Calculated properties

hexagonal dinickel phosphide / r2SCAN / V/N: 10.9 A^3/atom [lab value: volume = 11.17 Å³/atom (diffraction)]
Fe9Ni2Pt5 (P4/mmm), double counting: fixed, kelvin: 600 / r²SCAN+DMFT at 600 K with a fixed double counting, paramagnetic / energy gap from paramagnetic DMFT: 0.0 eV / largest long-lived local moment along one axis in paramagnetic DMFT: 2.31 Bohr magnetons
monoclinic AgMg3Sb3 (P2_1, no. 4) / r²SCAN+rVV10 / calculated E_g^dir: 0.80 eV
monoclinic CuAgCsF5 (C2/c, no. 15) / r²SCAN+U+rVV10 / highest magnetic moment on any atom: 0.82 Bohr magnetons / magnetic polarization J: 0.00 T / energetic preference for ferromagnetism over the lowest-lying alternative ordering: -12 meV per magnetic atom
ScWCu2C (P4/nmm) / r2SCAN / net spin moment: 0.00 μ_B/atom
FeTa3N6 (Cm) / r2SCAN / formation energy from the elements: -0.95 eV/atom
trigonal IrLiS2 (P-3m1, no. 164) / r²SCANh / net spin moment: 0.00 μ_B/atom
Ga8Si (P42/n) / r2SCAN / net spin moment: 0.00 μ_B/atom
trigonal WPtSe3 (P312, no. 149) / r²SCAN+rVV10 / ρ: 9.80 g/cm³ / energy above the convex hull of competing phases: 47 meV per atom / E_coh per atom: 5.00 eV/atom / electronic density of states at the Fermi level N(E_F): 0.22 per eV per atom
monoclinic WScAs3 (P2_1/m, no. 11) / r²SCAN+rVV10 / net spin moment: 0.00 μ_B/atom
hexagonal perovskite barium nickel trioxide / r2SCAN / V/N: 13.2 A^3/atom [lab value: volume = 13.20 Å³/atom (diffraction)]
trigonal Mn3Li8GeO9 (P31m, no. 157) / r²SCAN+U / V/N: 10.7 A^3/atom